DFT results

compound; symmetry; theory; remark; bulk modulus [GPa]; experimental value
zinc blende InP; F-43m; r2SCAN+rVV10, Reuss's bound at 300 K; -; 69; bulk modulus = 71 GPa (from measured elastic constants)
szomolnokite (FeSO4·H2O); C2/c; BLYP, Reuss's bound, as under hydrostatic pressure; -; 38; bulk modulus = 45.2 GPa (high-pressure XRD)
magnetite (Fe3O4); Fd-3m; PBE+D3; D3 may have made this false; 175; bulk modulus = 183.4 GPa
Lu; P63/mmc; PBEsol, Reuss's bound at 300 K, on the crystal relaxed again in that; -; 48; bulk modulus = 48 GPa (293 K, adiabatic)
Cr3C2; Pnma; rVV10; -; 309; bulk modulus = 292 GPa (powder, synchrotron XRD in a diamond anvil cell to 44.5 GPa)
B4C; Cm; r2SCAN, Reuss's bound at 300 K; -; 237; B4C (R-3m): bulk modulus = 234.9 GPa (ceramic, 298 K, ultrasonic)
ZrSiS; P4/nmm; vdW-DF2; -; 103; bulk modulus = 141 GPa (tetragonal PbFCl-type, high-pressure synchrotron XRD)
PbF2; Fm-3m; revTPSS; -; 72; bulk modulus = 61 GPa (fluorite, mean cation polyhedral modulus, equals crystal's by symmetry)